First-principles data

Calculations on Ba4ZnCd (space group Cmmm) with DFT-r2SCAN yield a cell volume per atom of 46 Å³ per atom.
Calculations on KCu3S2 (space group P-3m1, No. 164) with HLE16 yield an effective mass of electrons of 0.89 m_e.
Measurements on unstrained Hf3N4 (I-43d) find a volume of 10.75 Å³/atom (diffraction). With PET-OMAD-S (machine-learned potential), we obtain for cubic Hf3N4 (space group I-43d, No. 220) (+1.5% axial strain in the [110] direction) a cell volume per atom of 11 Å³ per atom.
Calculations on ordered Cd0.8Zn0.2S0.2Te0.8 (space group Cm, No. 8) with Stillinger-Weber (force field) yield a polycrystalline shear modulus in the Voigt-Reuss-Hill approximation of 22.15 GPa, a Young's modulus (Voigt–Reuss–Hill average) of 57.60 GPa, a Hill-averaged Poisson ratio of 0.300, a vL (polycrystal) of 3.689 km/s, a vt (polycrystal) of 1.970 km/s and a Debye temperature from elastic constants of 209.1 K.
With HSE12s, we obtain for ZrMoSi4C6 (space group Pmm2, No. 25) a cell volume per atom of 12 Å³ per atom.
Calculations on BiAuTe2 (space group R-3m, No. 166) with OFR2 yield a calculated direct gap Eg,dir of 1.185 eV.
With DFT-r2SCAN, we obtain for Co2Zn2Si (space group P-3m1) (on the lattice of Co2Al2Si) a near-Fermi-level density of states (DOS, window half-width ≈ 0.2 eV) of 0.511 states/eV per atom, an unscreened plasma energy averaged over polarisation directions of 4.536 eV, an intraband plasma energy for polarisation parallel to the basal plane of 5.139 eV, a c-axis unscreened plasma energy of 2.983 eV, a ⟨ρλ⟩ (orientational average) of 13.34 10⁻¹⁶ Ω m² and an ab-plane ρ × λ of 10.49 10⁻¹⁶ Ω m².
Calculations on VW2 (space group I4/mmm) with optB88-vdW yield a wavenumber of the lowest-lying optical phonon at the Brillouin zone centre (negative if imaginary) of 158.0 1/cm.
With PET-OMat-S+D3(BJ) (machine-learned potential), we obtain for Cd3Zn2SeTe4 (space group I-4m2) a bulk modulus K of 45 GPa.
With DFT (LDA), we obtain for Zr2O (space group Pnnm, No. 58) a near-Fermi-level density of states (DOS, window half-width ≈ 0.4 eV) of 0.524 states/eV per atom.
With LAK, we obtain for FeB-type ZrSi a near-Fermi-level density of states (DOS, window half-width ≈ 0.2 eV) of 0.225 states/eV per atom.
Calculations on TiRu5Si4 (space group P4/mmm, No. 123) with MACE-MPA-0 (machine-learned potential) yield a C44 of 92.39 GPa, a Hill-averaged Poisson ratio of 0.319, a vL (polycrystal) of 7.169 km/s, a vt (polycrystal) of 3.696 km/s and a Debye temperature from elastic constants of 525.2 K.
Calculations on Hf2SnS2Se4 (space group P3m1, No. 156) with MACE-MPA-0+D3(BJ) (machine-learned potential) (remark: without LO-TO splitting) yield a highest-frequency Γ mode without LO–TO splitting of 311 1/cm.
With TM, we obtain for half-Heusler NbIrGe (space group F-43m) (+3% uniaxial strain along [111], other dimensions held) an energy difference ΔE with respect to the unstrained lattice of 13.33 meV atom⁻¹ and a uniaxial stress (tension positive) of 9.781 GPa.
In experiments on Mg2GeO4 (Fd-3m) at ambient pressure, the volume is 10.01 Å³/atom (diffraction). With PET-OMat-S (machine-learned potential), we obtain for spinel Mg2GeO4 (at a pressure of 9 GPa) a cell volume per atom of 10 Å³ per atom.
With DFT-r2SCAN, we obtain for Fe3Se (space group Cmcm, No. 63) (remark: without LO-TO splitting) a highest-frequency Γ mode without LO–TO splitting of 267 1/cm.
With rVV10, we obtain for ordered TiS0.5Se1.5 (space group Pm, No. 6) (+1.5% axial strain in the [100] direction) a wavenumber of the lowest-lying optical phonon at the Brillouin zone centre (negative if imaginary) of -80.83 1/cm.
With DFT-r2SCAN, we obtain for ordered In0.5Ga0.5As (space group I-42d, No. 122) a formation energy per atom of -0.4 eV atom⁻¹.
With MACE-MPA-0 (machine-learned potential), we obtain for W3TaSi2C6 (space group P3m1) a formation energy per atom of 0.2 eV atom⁻¹.
Calculations on ordered In0.2Ga0.8P (space group I-4, No. 82) with DFT-r2SCAN yield a unit-cell parameter a of 8.755 angstrom, a c lattice constant of 5.544 angstrom, a density ρ of 4.287 g/cc and an average distance from each atom to its closest neighbor of 2.380 angstrom.
With DFT-r2SCAN, we obtain for GaAl2As2Bi (space group Cm, No. 8) (remark: without LO-TO splitting) a highest-frequency Γ mode without LO–TO splitting of 353 1/cm.
Calculations on TaFe2Al (space group Fm-3m, No. 225) (using the VFe2Al cell parameters) with DFT-r2SCAN yield a maximum site-projected spin moment of 0.000 μB.
With PET-OMat-S (machine-learned potential), we obtain for Fe5Ru (space group Cmmm, No. 65) a cell volume per atom of 12 Å³ per atom.
With DFT-r2SCAN, we obtain for ordered InAs0.75P0.25 (space group Cm, No. 8) a formation energy per atom of -0.4 eV atom⁻¹.